Simulation summary

- orthorhombic cobalt aluminum fluoride (CoAlF5) (Immm): vdW-DF2 net moment 0.43 μB/atom
- ZrZnAl2 (P4/mmm): r2SCAN+SOC energy of formation -0.52 eV/atom
- orthorhombic intermetallic YRhIn2 (Cmcm): DFT-LDA (remark: doubtful: it includes the strain energy of another functional's geometry) energy of formation -0.68 eV/atom
- rhombohedral cesium silver rhodium fluoride (CsAg2RhF6) (R-3), -0.8% uniaxial strain along [11-20]: optB88-vdW computed smallest direct gap 1.725 eV
- NaAgO2 (C2/c): HSEsol+SOC computed smallest direct gap 3.419 eV, hole mass (harmonic mean over directions) 2.513 m_e
- monoclinic intermetallic TaW2Nb (Pm): DFT (PBEsol) volume 16.5 Å³/atom
- trigonal ScPbIO6 (P312): DFT (PBEsol) lowest optical phonon at the zone centre (negative if imaginary) 72.53 cm⁻¹, mean electronic relative permittivity 4.706, long-wavelength refractive index (mean over directions) 2.169
- B8 AlAs: HSE06 hybrid DFT volume 18.0 Å³/atom; vs expt.: AlAs (F-43m): volume 22.67 Å³/atom (diffraction)
- triclinic GaAsS3Se (P1): DFT (PBEsol) static permittivity 11.3
- NaNCO (R3m): HSE06 hybrid DFT energy of formation -0.99 eV/atom; vs expt.: formation enthalpy -405 kJ/mol (298.15 K, critically evaluated thermochemical data)
- rhombohedral Sc2PO (R-3m): HSE06 hybrid DFT bulk modulus 131 GPa
- In4Bi3Sb (P-43m): PET-OMAD-S (machine-learned potential) highest zone-centre vibration of the computed cell 160.3 cm⁻¹, energy of mixing from InSb and InBi in the F-43m structure 3.291 meV/atom
- monoclinic potassium lanthanum titanium oxide (KLaTi2O6) (C2/m): HSE06 hybrid DFT computed band gap 5.20 eV
- orthorhombic Cu2ZnSnS2Te2 (Fmm2): HSE06 hybrid DFT mean electron mass 0.12 m_e
- CSi11 (P-4m2): PET-OMat-S (machine-learned potential) mean lattice thermal conductivity at 300 K 36.43 W/(m K), lattice thermal conductivity across the c axis at 300 K 38.55 W/(m K), lattice thermal conductivity along the c axis at 300 K 32.19 W/(m K), mean lattice thermal conductivity at 300 K with a single isotope of each element 37.42 W/(m K)
- NaCl-type BaO: PET-OMAD-S (machine-learned potential) elastic Debye temperature 301.1 K; vs expt.: Debye temperature 370 K (rock salt, calorimetric, from very high temperature heat capacity)